Simulation summary

monoclinic Sn2Y2Cu2As3P [Cm] by PBEsol (remark: without LO-TO splitting) -> ω_max(Γ) 258 cm-1
6H-PbI2 [P3m1] by r2SCAN+rVV10 -> lowest Γ-point phonon frequency excluding acoustic modes (imaginary reported as negative) 13.20 cm-1
monoclinic LaAlSe2 [P21] by PBE0 -> V/N 24.8 Å3/atom
Rb4K2Au4BrCl [Imm2] by PBEsol+D3 -> theoretical band gap 0.25 eV
V4MgC2Sb [P-6m2] by SevenNet-0 (machine-learned potential) -> bulk elastic modulus 95 GPa
La3Ni2Au [P4/mmm] by PBEsol -> lowest Γ-point phonon frequency excluding acoustic modes (imaginary reported as negative) 13.78 cm-1
CrGeSTe [R-3m] by PBEsol -> N(E) within ~0.2 eV of E_F 0.344 states/eV per atom, spin polarization P close to the Fermi level 95.69 %, maximum site-projected spin moment 3.620 Bohr magnetons
cubic Pt [Fm-3m], ε_[001] = +3%, uniaxial by r2SCAN -> V/N 15.4 Å3/atom; vs experiment: unstrained Pt (Fm-3m): volume 15.09 Å³/atom (diffraction)
LaCu2Ni3 [P6/mmm] by HSEsol -> N(E) within ~0.2 eV of E_F 0.324 states/eV per atom
SiBr4 [I-42m] by GW (G0W0 from PBEsol) -> theoretical smallest valence-to-conduction band gap at the same k-point 7.348 eV
tetragonal BeZnTe2 [P-4m2] by r2SCAN -> V/N 25.5 Å3/atom
wurtzite BP by PBEsol on HSE06 bands with spin–orbit coupling (remark: doubtful) -> one-third of the trace of the electron mobility tensor at 300 K 3582 cm²/(V s), mobility of electrons within the basal plane at T = 300 K 2841 cm²/(V s), electron mobility parallel to c at 300 K 5063 cm²/(V s), average electron mobility in the strained plane at 300 K 3952 cm²/(V s), 300 K electron mobility, perpendicular to the plane of strain 2841 cm²/(V s), one-third of the trace of the hole mobility tensor at 300 K 2002 cm²/(V s); vs experiment: BP (sphalerite, F-43m): hole mobility 70 cm²/(V s) (300 K, low-temperature form); BP (zincblende, F-43m): electron mobility 120 cm²/(V s) (300 K, drift mobility), electron mobility 40 cm²/(V s) (300 K, approximate)
tetragonal MnCoAl [P4/nmm] by r2SCAN -> net magnetic moment μ 0.63 μ_B/atom
cubic BaSr [Pm-3m] by r2SCAN -> theoretical band gap 0.00 eV
cubic SnSTe [F-43m] by r2SCAN -> lowest Γ-point phonon frequency excluding acoustic modes (imaginary reported as negative) 41.67 cm-1
LaZnSi [I41md] by HSE06 (remark: doubtful: it includes the strain energy of another functional's geometry) -> enthalpy of formation -0.71 eV/atom